First-principles data

rutile TiO2 (space group P42/mnm) / PBE / E − E(P3121) -5.12 meV/atom
SnSiGe8C2 (space group Cm) / PBE / N(E) within ~0.4 eV of EF 0.097 states/eV per atom
As2Se3, ultrathin sheet, uniaxially strained by +2.4% along a shortest lattice vector, transverse dimensions unchanged / HSE06+D3(BJ) / calculated energy band gap 1.11 eV
trigonal InPd (space group P-3m1) / r²SCAN / N(E) within ~0.2 eV of EF 0.376 states/eV per atom
Zn2HfSnO6 (space group R3) / PBE / formation enthalpy -2.03 eV atom⁻¹
tetragonal TaO2F (space group P4/mmm), uniaxial strain ∥ [110]: -0.75% / HSE06@PBE / calculated energy band gap 3.41 eV; vs observed: unstrained TaO2F (Pm-3m): optical gap 4.1 eV (powder, diffuse reflectance)
tetragonal AlLiCs2I6 (space group P4/mmm) / PBE / formation enthalpy -1.18 eV atom⁻¹
hexagonal FeGe (space group P6/mmm), ferromagnetic (0001) planes stacked antiferromagnetically / PBE / N(E) within ~0.4 eV of EF 0.772 states/eV per atom / maximum spin magnetic moment on a single atom 1.486 μ_B / E − EFM (reference started ferromagnetic) -10.50 meV per Fe atom; vs observed: FeGe (hexagonal, P6/mmm): ordered moment 1.67 μB (for Fe, 4.2 K)
B1 TiC / r²SCAN / formation enthalpy -1.03 eV atom⁻¹; vs observed: formation enthalpy -185 kJ/mol (NaCl type, 298 K)
monoclinic ordered Si0.5Ge0.125Sn0.375 (space group P2), under uniaxial strain of +3% in the [010] direction, other dimensions fixed / r²SCAN / average nearest-neighbor distance 2.512 Å / min. Ge–1NN distance 2.491 Å / longest Ge–X distance (X = first-shell neighbor) 2.648 Å
AuAg2Bi2 (space group Cmce), at 1 GPa / PET-OMAD-S (machine-learned potential) / volume 22.2 A^3/atom
inverse Heusler CoTi2Si / WC (remark: doubtful: it includes the strain energy of another functional's geometry) / formation enthalpy -0.42 eV atom⁻¹
tetragonal Nb2O5 (space group I4/mmm) / HSE06@PBE / calculated direct band gap 2.915 eV; vs observed: Nb2O5 (orthorhombic, Pbam): band gap 3.5 eV
orthorhombic W3NbSe8 (space group Pmm2), uniaxial strain ∥ [100]: -2% / r2SCAN+D3(BJ) / longest Se–X distance (X = first-shell neighbor) 2.591 Å / average Poisson strain 0.372 %
trigonal ordered In0.25Ga0.75N (space group P3m1) / PBE0@PBE / calculated direct band gap 2.274 eV; vs observed: In0.25Ga0.75N (alloy, wurtzite, P63mc): band gap 2.71 eV (film, spectroscopic ellipsometry)
rhombohedral MgSiO3 (space group R32) / MACE-MPA-0 (machine-learned potential) / c44 117.6 GPa / Poisson's ratio (Voigt–Reuss–Hill average) 0.260 / longitudinal acoustic velocity (polycrystalline average) 9.837 km s⁻¹ / transverse wave speed cT in a polycrystalline solid 5.600 km s⁻¹ / Debye temperature ΘD from the average sound velocity 893.4 K; vs observed: MgSiO3 (Pbca): Debye temperature 732 K (single crystal, from elastic constants, mean sound speed from measured single-crystal elastic constants); MgSiO3 (bridgmanite, Pnma): longitudinal speed of sound 10.94 km/s, transverse speed of sound 6.69 km/s; MgSiO3 (enstatite, Pbca): Poisson's ratio 0.22